Ti-V-Al compound TiVAl2 [I4/mmm] by PET-MAD-S 1.6 (machine-learned potential) → bulk modulus 121 GPa
ordered In0.8Al0.2N [I-4m2] by r2SCAN → electron effective mass 0.06 electron masses
calcium cadmium copper oxide (CaCdCu4O6) [Pmm2], (100) plane strained biaxially by +1.5% by r2SCAN → density of states within about 0.4 eV of the Fermi level 0.286 states/eV per atom, energy relative to the unstrained cell 1.831 meV/atom, mean in-plane stress, positive in tension 1.632 GPa
Li4HF3 [Pm-3m] by r2SCAN → volume 8.0 Å³ per atom
magnesium zinc telluride (MgZn5Te6) [P3m1], (10-10) plane strained biaxially by +0.8% by TPSSh → computed smallest direct gap 2.017 eV
Ag-Ta-Pt compound AgTaPt2 [Pmm2] by r2SCAN → computed band gap 0.00 eV
Pd-Ga-Al compound Pd2Ga2Al [P-3m1] by PBEsol → resistivity times mean free path, ρλ (along c) 16.24 10⁻¹⁶ Ω m²
Al4GaN5 [Immm] by AM05 → computed band gap 3.08 eV
Ta-Nb-In compound TaNb6In [Pm-3] by HSE06 (remark: doubtful: it includes the strain energy of another functional's geometry) → formation energy -0.08 eV per atom
ZrAuCuIn [F-43m] by AM05 → density of states within about 0.2 eV of the Fermi level 0.367 states/eV per atom, mean Fermi velocity 6.372 10⁵ m/s
Al-Zn compound AlZn3 [R-3m], (0001) plane strained biaxially by -1.5% by MS2 (remark: doubtful) → mean Fermi velocity 13.70 10⁵ m/s
K-Na-Bi compound K2NaBi [P6_3/mmc], (0001) plane strained biaxially by -3% by PBEsol → lowest optical phonon at the zone centre (negative if imaginary) 32.65 cm⁻¹
barium magnesium aluminum silicide (BaMgAl2Si) [Imm2] by PBEsol (remark: doubtful) → Drude plasma energy (mean over directions) 2.636 eV, resistivity times mean free path, ρλ (mean over directions) 35.50 10⁻¹⁶ Ω m²
TiWGe [P-62m] by HSE03 → density of states within about 0.2 eV of the Fermi level 0.574 states/eV per atom
strontium indium nitride (SrInN) [P4/nmm] by optB86b-vdW → volume 20.7 Å³ per atom
KBaSb [F-43m] by PBEsol → volume 44.9 Å³ per atom
barium strontium calcium germanide (BaSrCa2Ge2) [Pmn2_1], lattice fixed to that of BaSrCa2Sn2 by HSE06 → computed band gap 0.74 eV
VTa [P4/nmm], on the lattice of VW by r2SCAN → resistivity from phonons at 300 K (in the basal plane) 23.30 μΩ cm, resistivity from phonons at 300 K (along c) 24.66 μΩ cm, electron-phonon coupling constant λ 1.263, electrons' mean free path at 300 K 2.059 nm; vs observed: unstrained Ta0.5V0.5 (alloy, Im-3m): electron–phonon coupling constant 0.558 (by McMillan's formula, McMillan formula)
magnesium cadmium mercury telluride (Mg2Cd2HgTe5) [R3m], -3.6% (0001) biaxial strain, out-of-plane dimension fixed by HSE06 → computed band gap 1.49 eV
YPt [Cmcm] by PBEsol → lowest optical phonon at the zone centre (negative if imaginary) 76.96 cm⁻¹, electron-phonon coupling constant λ 0.308, electrons' mean free path at 300 K 8.311 nm
Mg3BN3 [P6_3/m], under 9 GPa by r2SCAN → lowest optical phonon at the zone centre (negative if imaginary) 259.5 cm⁻¹, mean lattice thermal conductivity at 300 K 24.58 W/(m K), lattice thermal conductivity across the c axis at 300 K 23.80 W/(m K), lattice thermal conductivity along the c axis at 300 K 26.14 W/(m K), mean lattice thermal conductivity at 300 K with a single isotope of each element 25.60 W/(m K)
Ta-Ru compound TaRu2 [P-6m2] by LDA → density of states within about 0.2 eV of the Fermi level 0.999 states/eV per atom
ordered Zr0.75Ti0.25O2 [P-43m], (001) plane strained biaxially by -1.6% by HSE06 → computed smallest direct gap 5.206 eV
barium titanium fluoride (BaTiF6) [R-3m], +2.4% axial strain in the [11-20] direction by PET-OMat-S (machine-learned potential) → energy relative to the unstrained cell 1.461 meV/atom, uniaxial stress, positive in tension 1.260 GPa